We ran r2SCAN+rVV10 on Ag₂K₂GeSe₄ (#13) and found that its formation enthalpy is -0.72 eV atom⁻¹.
When V₂CsHS₂ (#123) (double counting: following, kelvin: 600) is calculated with PBEsol+DMFT at 600 K, the relative DMFT spectral weight of the magnetic ions at the poorer gap edge (taken as 0 for no gap or a gap set by a wide band) is 0.0 %.
We ran HSE06 on Ti₅Se₃S₃Cl₈ (#143) and found that its calculated bandgap is 0.51 eV.
When NiCa₂SbO₆ (#2) (double counting: following, kelvin: 600) is calculated with PBEsol+DMFT at 600 K, paramagnetic, the paramagnetic DFT+DMFT gap is 0.3 eV, the DMFT long-time local moment along one axis in the paramagnetic state, maximum over sites is 1.0 μ_B and the largest unscreened (instantaneous) local moment along one axis within DMFT is 1.36 μ_B.
We ran r²SCAN on GaCoMn (#156) and found that its formation enthalpy is -0.19 eV atom⁻¹.
When RuSnTe (#31) is calculated with HSE06, the calculated bandgap is 0.76 eV.
When rock-salt RbI is calculated with r²SCAN, the mean atomic volume is 50.7 Å³ per atom. In the lab, it shows a volume of 49.47 Å³/atom (diffraction).
We ran r2SCAN+rVV10 on Rb₅AsO₁₂Cl₂ (#160) and found that its magnetic moment is 0.00 μB per atom.
When spinel MnLi₂Cl₄ is calculated with r2SCAN+rVV10, the largest atomic magnetic moment is 4.28 μ_B, the saturation magnetization is 0.00 T and the min(E_non-FM) − EFM is -3 meV per magnetic atom.
We ran r2SCAN+U on MoFe₄MgO₈ (#2) and found that its magnetic moment is 0.00 μB per atom.
We ran r2SCAN+U on Mn₅Li₄O₉ (#12) (remark: the magnetic order is undecided) and found that its largest atomic magnetic moment is 4.04 μ_B, its saturation magnetization is 1.48 T, its magnitude of the spin polarisation of the Fermi-level density of states is 100 % and its min(E_non-FM) − EFM is 3 meV per magnetic atom.
When CuYLi₂As₂ (#156) is calculated with PBE, the magnetic moment is 0.00 μB per atom.
We ran r2SCAN+U on AlCoK₂O₄ (#5) and found that its magnetic moment is 0.00 μB per atom.
We ran r²SCAN on Na2CdS2 (I41/acd) and found that its calculated direct band gap is 0.12 eV.
We ran HSE06 on NbKB₂O₆ (#31) and found that its magnetic moment is 0.00 μB per atom.
We ran HSEsol on K2MgSiS4 (I-42m) and found that its calculated direct band gap is 4.84 eV and its crystallographic density Dx is 2.36 g/cm³.